compound & symmetry & system & theory & remark & result & measured \\
\hline
cubic Ti-Fe-Ni-Al compound TiFeNiAl & #216 & V$_{Al}$[0] defect, supercell of 32 atoms & r2SCAN meta-GGA & - & DOS near E$_F$ (about ±0.4 eV) 0.520 states/eV per atom; near-E$_F$ spin polarization 31.99 %; total magnetization of the cell 5.017 μ_B; max. atomic spin moment m$_s$ 1.061 μ_B & - \\
tetragonal Co-Cu-Al compound CoCu$_6$Al & #123 & V$_{Co}$[0] defect, supercell of 32 atoms & r2SCAN meta-GGA & - & DOS near E$_F$ (about ±0.4 eV) 0.359 states/eV per atom; near-E$_F$ spin polarization -6.38 %; max. atomic spin moment m$_s$ 1.914 μ_B & - \\
tetragonal Zr$_2$NbCN$_2$ & #139 & V$_{Zr}$[0] defect, supercell of 30 atoms & HSE06 hybrid DFT & - & DOS near E$_F$ (about ±0.4 eV) 0.183 states/eV per atom & - \\
trigonal Ag-Cu compound Ag$_5$Cu$_4$ & #164 & - & r2SCAN+D3(BJ) & - & DOS near E$_F$ (about ±0.4 eV) 0.274 states/eV per atom & - \\
monoclinic TiMo$_3$S$_7$Se & #6 & V$_{Mo}$[0] defect (next to 4 S and 2 Se), supercell of 24 atoms & DFT-LDA & doubtful: the cell, or its vacuum, may be too small for this result & DOS near E$_F$ (about ±0.4 eV) 0.494 states/eV per atom & - \\
hexagonal La-Rh-Sn compound LaRh$_6$Sn$_4$ & #187 & Sb$_{Sn}$ defect (9-fold site), 1 out of 12 & MS-B86bl & - & DOS near E$_F$ (about ±0.4 eV) 0.470 states/eV per atom & - \\
rhombohedral Co-Pt compound CoPt & #160 & - & WC & - & DOS near E$_F$ (about ±0.4 eV) 1.153 states/eV per atom; near-E$_F$ spin polarization -48.62 %; max. atomic spin moment m$_s$ 1.900 μ_B & CoPt (P4/mmm): ordered moment 1.7 μB (powder, for Co, neutron diffraction) \\
YAu3Ga2 & P-1 & neutral Ga interstitial, 24-atom cell & SOGGA & - & DOS near E$_F$ (about ±0.4 eV) 0.343 states/eV per atom & - \\
monoclinic VSn$_3$S$_6$Se$_2$ & #10 & - & r2SCAN+D3(BJ) & - & DOS near E$_F$ (about ±0.4 eV) 0.256 states/eV per atom; near-E$_F$ spin polarization 63.38 %; max. atomic spin moment m$_s$ 1.230 μ_B & - \\
hexagonal zirconium oxide (Zr$_3$O) & #182 & - & LAK & - & DOS near E$_F$ (about ±0.4 eV) 0.581 states/eV per atom & - \\
orthorhombic Sr-Pd-Sn compound Sr$_2$PdSn$_3$ & #69 & - & HSEsol & - & DOS near E$_F$ (about ±0.4 eV) 0.368 states/eV per atom & - \\
tetragonal titanium silicide (Ti$_5$Si$_3$) & #140 & Ge$_{Si}$ defect (10-fold site), 1 out of 12 & HSE12s & - & DOS near E$_F$ (about ±0.4 eV) 0.799 states/eV per atom & - \\
tetragonal Ru-Pt-Al compound RuPtAl$_2$ & #123 & Pt$_{Al}$[0] defect, supercell of 32 atoms & r2SCAN+SOC & - & DOS near E$_F$ (about ±0.4 eV) 0.227 states/eV per atom & - \\
A15 Nb$_3$Sn & - & Sr$_{Nb}$ defect, 1 out of 24 & r2SCAN meta-GGA & - & DOS near E$_F$ (about ±0.4 eV) 0.973 states/eV per atom & - \\
tetragonal Cs$_2$TaBrI$_5$ & #107 & Te$_{Br}$ defect, 1 out of 4 & r2SCAN meta-GGA & - & DOS near E$_F$ (about ±0.4 eV) 0.662 states/eV per atom & - \\
TaNbN2 & P321 & - & DFT-LDA & - & DOS near E$_F$ (about ±0.4 eV) 0.140 states/eV per atom & - \\